Calculated properties

Formula, Space group, Case, measured, Method, Remark, Result
alpha-ZrSi, Pnma, -1.6% biaxial strain in the (001) plane, -, PBEsol, -, mean density of states in a window of roughly ±0.2 eV centred on EF 0.267 states/eV per atom; energy difference ΔE with respect to the unstrained lattice 9.493 meV per atom; average in-plane stress (tensile positive) -5.603 GPa
cubic Mn, Fm-3m, pressure: 8 GPa, -, PBE, doubtful, mean density of states in a window of roughly ±0.2 eV centred on EF 1.435 states/eV per atom; average Fermi velocity 4.103 10⁵ m/s
tetragonal SbTe4, P4/mcc, biaxially strained by -1.5% in the (001) plane, -, PBE, doubtful, mean density of states in a window of roughly ±0.2 eV centred on EF 0.300 states/eV per atom; energy difference ΔE with respect to the unstrained lattice 3.827 meV per atom
Y2Li2MgSn, P-6m2, -, -, LDA, -, mean density of states in a window of roughly ±0.2 eV centred on EF 0.939 states/eV per atom
trigonal Bi2Pt, P31m, biaxially strained by +2.4% in the (0001) plane, -, PW91, -, mean density of states in a window of roughly ±0.2 eV centred on EF 0.503 states/eV per atom
tetragonal CrSe6W, P4/mmm, -, -, SCAN, -, mean density of states in a window of roughly ±0.2 eV centred on EF 0.584 states/eV per atom; spin polarization near EF 12.79 %; largest local magnetic moment (spin contribution) 2.551 Bohr magnetons
cubic CMn3Sn, Pm-3m, biaxially strained by -2% in the (001) plane, "unstrained CMn3Sn (cubic antiperovskite, Pm-3m): ordered moment = 2.4 μB (powder, for Mn, neutron diffraction)", PBE, -, mean density of states in a window of roughly ±0.2 eV centred on EF 0.730 states/eV per atom; spin polarization near EF -37.81 %; largest local magnetic moment (spin contribution) 1.133 Bohr magnetons; energy difference ΔE with respect to the unstrained lattice 14.57 meV per atom; average in-plane stress (tensile positive) -10.23 GPa
Sn3STe2, I4/mmm, on the lattice of Zn3STe2, -, LDA, -, mean density of states in a window of roughly ±0.2 eV centred on EF 0.308 states/eV per atom
HfMoN2, P-6m2, -, -, PBEsol, -, mean density of states in a window of roughly ±0.2 eV centred on EF 0.617 states/eV per atom; average Fermi velocity 2.836 10⁵ m/s
orthorhombic ordered Hf0.2Ti0.8N, Immm, -, -, LAK, -, mean density of states in a window of roughly ±0.2 eV centred on EF 0.402 states/eV per atom
trigonal AlAsBSb, P3m1, -, -, LDA, -, mean density of states in a window of roughly ±0.2 eV centred on EF 0.246 states/eV per atom; average Fermi velocity 5.417 10⁵ m/s
VZn3, Pm-3m, "-4.5% biaxial strain in the (001) plane, other dimensions held", -, LDA, -, mean density of states in a window of roughly ±0.2 eV centred on EF 0.406 states/eV per atom; average Fermi velocity 4.067 10⁵ m/s; energy difference ΔE with respect to the unstrained lattice 63.63 meV per atom; average in-plane stress (tensile positive) -19.64 GPa
tetragonal NaSbZn, P4/nmm, -, -, PBE, -, mean density of states in a window of roughly ±0.2 eV centred on EF 0.102 states/eV per atom
orthorhombic WZr, Cmmm, keeping the ZrTa lattice, -, r²SCAN, -, mean density of states in a window of roughly ±0.2 eV centred on EF 1.318 states/eV per atom; average Fermi velocity 4.677 10⁵ m/s; Hill shear modulus 39.56 GPa; Hill-averaged Young's modulus 107.3 GPa; Hill-averaged Poisson ratio 0.357; aggregate compressional wave velocity VP 3.955 km s⁻¹
orthorhombic Ge2NbSi2Ti3, Pmmm, pressure: 4 GPa, -, r2SCAN+rVV10, -, mean density of states in a window of roughly ±0.2 eV centred on EF 0.527 states/eV per atom
CaTi2SnS6, P4/mmm, -, -, PBE, doubtful, mean density of states in a window of roughly ±0.2 eV centred on EF 0.254 states/eV per atom
trigonal Pt3Se4Te2, P-3m1, ordered P-3m1 structure with 67% unlike-atom pairs, -, PBE+D3(BJ), -, mean density of states in a window of roughly ±0.2 eV centred on EF 0.356 states/eV per atom; relative energy E_rel (reference: P3m1 ordering) 3.007 meV per atom
hexagonal FeGe, -, under +3.6% shear between [0001] and [1-100], "unstrained FeGe (P6/mmm): ordered moment = 1.6 μB (single crystal, for Fe, 4.2 K, single-crystal neutron diffraction)", PBEsol, -, mean density of states in a window of roughly ±0.2 eV centred on EF 0.769 states/eV per atom; spin polarization near EF -56.40 %; largest local magnetic moment (spin contribution) 1.348 Bohr magnetons; energy difference ΔE with respect to the unstrained lattice 4.275 meV per atom; shear stress τ 2.759 GPa
tetragonal C2GeMn6Sn, P4/mmm, -, -, SCAN, -, mean density of states in a window of roughly ±0.2 eV centred on EF 0.826 states/eV per atom; spin polarization near EF -26.76 %; largest local magnetic moment (spin contribution) 2.690 Bohr magnetons
tetragonal FeMnO6Sr2, P4/mmm, biaxially strained by +1.5% in the (001) plane, -, PBEsol, doubtful, mean density of states in a window of roughly ±0.2 eV centred on EF 0.246 states/eV per atom; spin polarization near EF 30.66 %
orthorhombic CoNiSi2, Pmn21, biaxially strained by -1% in the (001) plane, -, r²SCAN, -, mean density of states in a window of roughly ±0.2 eV centred on EF 0.318 states/eV per atom
orthorhombic FeMn5Sn2, Amm2, pressure: 15 GPa, -, AM05, doubtful, mean density of states in a window of roughly ±0.2 eV centred on EF 0.853 states/eV per atom; spin polarization near EF 39.43 %
SrNi2As2, I4/mmm, +1% biaxial strain in the (001) plane, -, LDA, -, mean density of states in a window of roughly ±0.2 eV centred on EF 0.598 states/eV per atom
cubic CuIn2, Fm-3m, -, -, r²SCAN, -, mean density of states in a window of roughly ±0.2 eV centred on EF 0.317 states/eV per atom; average Fermi velocity 13.25 10⁵ m/s
AgAl, P-6m2, -, -, PBE, -, mean density of states in a window of roughly ±0.2 eV centred on EF 0.247 states/eV per atom; average Fermi velocity 10.22 10⁵ m/s
orthorhombic Ir3Si3VZr2, Amm2, -, -, revTPSS, -, mean density of states in a window of roughly ±0.2 eV centred on EF 0.503 states/eV per atom; spin polarization near EF 4.96 %; largest local magnetic moment (spin contribution) 1.373 Bohr magnetons
Ni5Al3, Cmmm, -, -, PBEsol, "doubtful: the k-mesh, or the interpolation on it, may be too coarse", mean density of states in a window of roughly ±0.2 eV centred on EF 0.475 states/eV per atom
orthorhombic HfN4Ta2Zr, Cmmm, pressure: 3 GPa, -, r2SCAN+rVV10, -, mean density of states in a window of roughly ±0.2 eV centred on EF 0.372 states/eV per atom
trigonal Se2Ti, P-3m1, keeping the SnSe2 lattice, -, PBE+D3(BJ), doubtful, mean density of states in a window of roughly ±0.2 eV centred on EF 0.296 states/eV per atom
monoclinic As2MoP2W, Cm, -, -, PBE, -, mean density of states in a window of roughly ±0.2 eV centred on EF 0.183 states/eV per atom
trigonal C2HfSi2Sn, P3m1, -, -, PBE, -, mean density of states in a window of roughly ±0.2 eV centred on EF 0.395 states/eV per atom
rhombohedral CHf2N3Ti2, R3m, biaxially strained by +1% in the (0001) plane, -, PBE, -, mean density of states in a window of roughly ±0.2 eV centred on EF 0.375 states/eV per atom; energy difference ΔE with respect to the unstrained lattice 3.367 meV per atom; average in-plane stress (tensile positive) 5.104 GPa